DFT-PBEsol predicts that VNb4 [C2/m] (remark: without LO-TO splitting) has a highest phonon wavenumber at q = 0 (without LO–TO splitting) of 204 cm^-1.
DFT (LDA) predicts that tetragonal Cu1 Fe1 Se2 [P-4m2, no. 115] (in the MnFeSe2 lattice) has a magnetization M of 0.72 μ_B/atom.
HSE06+D3(BJ) predicts that 3R-WS2 [R3m] (+2.4% uniaxial strain along [1-100], other dimensions held) has a calculated lowest direct bandgap of 2.145 eV. When unstrained WS2 (3R, R3m) is measured, the smallest direct gap is 2.06 eV (77 K, A exciton transition energy, exciton binding not added).
MACE-MPA-0 (machine-learned potential) gives tetragonal Ru2 V1 Zr1 [P4/mmm, no. 123] a bulk modulus B of 198 GPa.
HSE06+D3 gives alpha-MgCl2 [R-3m] a D_calc of 2.305 g cm⁻³, a mean distance to the closest neighbouring atom of 2.498 angstrom, a unit-cell parameter a of 3.630 angstrom, a lattice parameter c of 18.03 angstrom and an average Cl-site bond length (3 nearest neighbors) of 2.498 angstrom. When MgCl2 (R-3m) is measured, the density is 2320 kg/m³ (hexagonal, 298 K) and a = 3.636, c = 17.666 Å (chloromagnesite).
hybrid DFT (HSE06) predicts that Li3In [Fm-3m] (at 3 GPa) has a lowest Γ-point phonon frequency excluding acoustic modes (imaginary reported as negative) of 230.6 cm^-1.
HSE12s predicts that orthorhombic Cu1 Ga1 O4 Si1 [Imma, no. 74] has a calculated lowest direct bandgap of 1.591 eV.
hybrid DFT (HSE06) gives ZrPd3 [Pm-3m] a volume of 15.9 Å³ per atom. Measurements on ZrPd3 (P63/mmc) find a volume of 15.74 Å³/atom (diffraction).